Task: estimate the PET-OMat-S (machine-learned potential) result for rhombohedral Hf2Mn3Ga in R-3m.
Answer: frequency of the lowest Γ-point optical mode (negative values denote imaginary frequencies) 120.0 cm-1

Task: estimate the PBEsol result for Cs2K2Mg4Sb3As in I4mm.
Answer: volume per atom 32.5 Å³ per atom

Task: estimate the PET-MAD-S 1.6 (machine-learned potential) result for rhombohedral Sc5CuSe6S2 in R3m.
Answer: volume per atom 23.5 Å³ per atom

Task: estimate the PBEsol result for Ta3Zr2CN4 in P3m1.
Answer: electronic DOS in a window of about ±0.2 eV centered on the Fermi energy 0.514 states/eV per atom

Task: estimate the r²SCAN+D3(BJ) result for Ga2TeSe in P-3m1 (P-3m1 order with 17% unlike pairs).
Answer: formation energy per atom -0.52 eV/atom

Q: What does MACE-MPA-0 (machine-learned potential) give for orthorhombic Sc4BiTe3 in Pmmm?
A: The volume per atom is 26.1 Å³ per atom.

Q: What does HSE06 give for SrGe4Se4S in Immm?
A: The calculated energy gap is 0.95 eV.

Q: What does r2SCAN give for MnP-type palladium monosilicide in Pnma?
A: The electronic DOS in a window of about ±0.2 eV centered on the Fermi energy is 0.233 states/eV per atom.

Task: estimate the r2SCAN result for monoclinic In3GaTeS3 in Pm.
Answer: electron effective mass 0.37 mₑ

Task: estimate the HSE06 result for tetragonal Ti3Co2Cu in P4/mmm.
Answer: calculated energy gap 0.00 eV

Q: What does PBEsol give for CrNi3Al2 in Cmmm (spins parallel)?
A: The magnetic moment is 0.54 μB per atom.

Task: estimate the MACE-MPA-0 (machine-learned potential) result for MgCdGe2P3As in P1.
Answer: B0 65 GPa

Q: What does PBEsol give for monoclinic Au4Ag2Sn3 in C2/m?
A: The B0 is 97 GPa.

Task: estimate the r2SCAN result for orthorhombic LiZrNO in Pmmn.
Answer: formation energy per atom -2.37 eV/atom

Task: estimate the GAM result for orthorhombic ScIn3AlN5 in Imm2 (+3% (001) biaxial strain, out-of-plane dimension fixed).
Answer: strain energy Es 20.96 meV/atom and mean in-plane stress (negative in compression) 7.338 GPa

Task: estimate the PET-MAD-S 1.6 (machine-learned potential) result for orthorhombic CsRbAgBi in Amm2.
Answer: formation energy per atom -0.42 eV/atom

Q: What does PET-OMat-S (machine-learned potential) give for TiIrCo4 in F-43m (+1.2% uniaxial strain along [001])?
A: The strain energy Es is 1.176 meV/atom and the tension-positive uniaxial stress is 2.528 GPa.

Q: What does TM give for orthorhombic LuGeNO2 in Imma?
A: The electron effective mass is 0.66 mₑ.

Task: estimate the PBEsol result for cubic Ga4P3N in Pm-3m (remark: doubtful).
Answer: electronic DOS in a window of about ±0.2 eV centered on the Fermi energy 0.437 states/eV per atom

Task: estimate the r2SCAN result for tetragonal VCrIr6 in P4/mmm.
Answer: volume per atom 13.8 Å³ per atom

Task: estimate the OFR2 result for monoclinic NiTlTe in C2/m (remark: doubtful: it includes the strain energy of another functional's geometry).
Answer: formation energy per atom -0.13 eV/atom

Task: estimate the HSE06 result for tetragonal Tl2ZnF4 in I4/mmm ((001)-plane biaxial strain: -1%).
Answer: absorption edge at α = 10 μm⁻¹ 4.968 eV, spectral reflectance at 589 nm 7.875 %, refractive index at 589 nm 1.780, imaginary part of the refractive index at 589 nm 0.000, refractive index at 193 nm 1.898 and imaginary part of the refractive index at 193 nm 0.990

Task: estimate the rev-vdW-DF2 result for orthorhombic sulfur trioxide (SO3) in Ama2.
Answer: electron effective mass 0.73 mₑ

Task: estimate the PBEsol result for cubic Zr4BN3 in Pm-3m.
Answer: calculated energy gap 0.00 eV

Task: estimate the HSE06+D3(BJ) result for triclinic C22H4F8O2 in P-1 (pressure: 2 GPa).
Answer: calculated Eg (direct) 2.723 eV

Q: What does MACE-MPA-0 (machine-learned potential) give for tetragonal PbZn4S3Te2 in I4/mmm?
A: The formation energy per atom is -0.30 eV/atom.

Q: What does PBEsol give for Heusler TiCu2Al?
A: The density is 6.359 g cm⁻³, the mean distance to the closest neighbouring atom is 2.578 Å, the lattice parameter a is 5.953 Å and the average of the 8 shortest interatomic distances from the Cu site is 2.578 Å.
In experiments on it, a = 6.024 Å.

Q: What does LDA give for monoclinic Bi6S2Se2Te5 in C2/m?
A: The calculated energy gap is 0.46 eV.

Q: What does MACE-MPA-0 (machine-learned potential) give for triclinic Zn3SnHg2S6 in P1 (remark: without LO-TO splitting)?
A: The highest optical phonon frequency at Γ is 289 cm-1.

Task: estimate the PBEsol result for rhombohedral BaSrTl2I6 in R3.
Answer: polycrystalline transverse sound velocity 0.764 km s⁻¹ and θD from elastic constants 71.25 K

Q: What does r2SCAN give for a 2D form of SnMoS4 (in-plane strain: +1.6%, biaxial)?
A: The VBM depth below vacuum is 6.14 eV.

Q: What does r2SCAN give for VIrRhCo in Pmmm (at 8 GPa)?
A: The calculated energy gap is 0.00 eV.